Formula	Space group	measured	Method	Volume [Å³/atom]
PbRa₂	Pnma	-	HSE06	50.2
TiSnF6	P1	-	r²SCAN	14.4
CuSbI	R3̄m	-	r2SCAN+rVV10	29.6
CrGa₅Mn₄Ag₅Te₁₅	Cm	-	HSE06	31.4
columbite-type nickel niobate	-	volume 11.09 Å³/atom (diffraction)	r2SCAN+U	11.2
WSiP₃	P3̄m1	-	r2SCAN+D4	17.9
InCd₁₂Na	Fm3̄c	-	PBEsol	23.2
CaGa2O4	Pnma	CaGa2O4 (P21/c): volume 13.29 Å³/atom (diffraction)	r²SCAN	12.3